Calculated properties

Calculations on SrCaZrTiO₆ (space group P4̄2c) (uniaxial strain ε = +2% along [001]) with rigid-ion Morse (force field) yield an average volume per atom of 13 Å³ per atom. With PET-MAD-S 1.6 (machine-learned potential), we obtain for YSc₂In₂N₅ (space group R3m) (ε_biax = -1% in the (0001) plane) an average volume per atom of 12 Å³ per atom. With RPBE, we obtain for zinc-blende InP (uniaxial strain ε = -1% along [111]) an average volume per atom of 27 Å³ per atom. Experimentally, unstrained InP (F-43m) has a volume of 25.03 Å³/atom (diffraction). With SevenNet-l3i5 (machine-learned potential), we obtain for LaScNb₂O₈ (space group C2) an average volume per atom of 13 Å³ per atom. Calculations on GaAlO₃ (space group R3c) (P = 10 GPa) with DFT-PBEsol yield an average volume per atom of 9 Å³ per atom. With DFT-PBE, we obtain for AgCl (space group P6₃mc) an average volume per atom of 28 Å³ per atom. Measurements on AgCl (Fm-3m) find a volume of 21.33 Å³/atom (diffraction). Calculations on TiCrN₂ (space group R3̄m) (P = 6 GPa) with DFT-PBEsol yield an average volume per atom of 9 Å³ per atom. Calculations on KGe₃P₃ (space group Pmc2₁) (ε_biax = +2.4% in the (001) plane) with PET-MAD-S 1.6+D3(BJ) (machine-learned potential) yield an average volume per atom of 26 Å³ per atom. Calculations on Sr2PbZrO6 (space group Fm-3m) (at 5 GPa) with DFT-PBEsol yield an average volume per atom of 14 Å³ per atom. Calculations on AlB₃N₂P₂ (space group Cm) with DFT-r2SCAN yield an average volume per atom of 10 Å³ per atom. With MACE-MPA-0+D3(BJ) (machine-learned potential), we obtain for ordered SnSe₁.₂₅S₀.₇₅ (space group Cm) an average volume per atom of 24 Å³ per atom. Calculations on In₂AlGaMg₂O₈ (space group Pm) (uniaxial strain ε = +1% along [001]) with SevenNet-l3i5 (machine-learned potential) yield an average volume per atom of 12 Å³ per atom.